## SrMoO4 (C2/m)
DFT-HSE06 results
average volume per atom: 19.1 Å³/atom
measured: SrMoO4 (I41/a): volume = 14.71 Å³/atom (diffraction)

## MgCd3Se4 (P-43m), temperature: 300, mass of: Se, mass: 135.8
Boltzmann equation in r²SCAN+rVV10, with Se's mass set to 135.8 results
orientation-averaged phonon thermal conductivity at room temperature from the Boltzmann transport equation using r²SCAN and a modified mass for one element: 4.69 W/m·K
r2SCAN Boltzmann-transport lattice thermal conductivity κ_l along the best-conducting direction at room temperature after mass substitution on one element: 4.69 W/m·K
r2SCAN BTE phonon thermal conductivity κ_ph in the direction of poorest heat conduction at room temperature, with one element assigned a different mass: 4.69 W/m·K
κ_L,max/κ_L,min at room temperature (r²SCAN, BTE, mass of one element modified): 1.00
orientationally averaged lattice thermal conductivity κ_l at room temperature with monoisotopic elements and mass substitution on one species (Peierls–Boltzmann equation, r2SCAN): 4.77 W/m·K
mean relative phonon linewidth at room temperature (BTE, r2SCAN, one element's mass changed): 1.60 %